First-principles data

At the DFT-PBEsol level, Heusler MnCo2Si shows an E_f of -0.49 eV per atom. Experiment gives MnCo2Si (Fm-3m) a formation enthalpy of -169.6 kJ/mol, or -0.4394 eV/atom (powder, 298 K, high-temperature direct synthesis calorimetry).

At the r2SCAN+rVV10 level, Pt2Ni9Ge in I4/mmm, tetragonal (ordered I4/mmm structure with 56% unlike-atom pairs) (remark: doubtful: it includes the strain energy of another functional's geometry) shows an E_f of -0.12 eV per atom.

According to DFT (LDA), AuCu2Sn3 in P63/mmc (remark: doubtful: it includes the strain energy of another functional's geometry) has an E_f of -0.04 eV per atom.

According to r2SCAN-L, Ru2RhNi2Ga5 in R-3m, rhombohedral (remark: doubtful: it includes the strain energy of another functional's geometry) has an E_f of -0.39 eV per atom.

At the DFT-r2SCAN level, Zr4PtIn2Ga in I4/mmm, tetragonal shows an E_f of -0.60 eV per atom.

At the SevenNet-0 (machine-learned potential) level, BaAgPTe4 in I-4, tetragonal (remark: doubtful: it relaxed to a cell whose proportions differ from the given one's by over 8%) shows an E_f of -0.48 eV per atom.

According to DFT-r2SCAN, BaPdS3 in P6_3/mmc, hexagonal has an E_f of -1.12 eV per atom.

According to DFT-r2SCAN, Ba2Ca2Sb2Se in I4/mmm, tetragonal has an E_f of -1.52 eV per atom.

At the GAM level, Ta8BP3 in P422, tetragonal shows an E_f of -0.80 eV per atom.

At the DFT-r2SCAN level, La3InN2 in P63/mmc shows an E_f of -1.21 eV per atom.

According to DFT-HSE06, HfZr6In in Cmmm, orthorhombic (Cmmm site ordering) (remark: doubtful: it includes the strain energy of another functional's geometry) has an E_f of -0.08 eV per atom.

At the RPA@r2SCAN level, ScPtAuAl in F-43m, cubic shows an E_f of -0.89 eV per atom.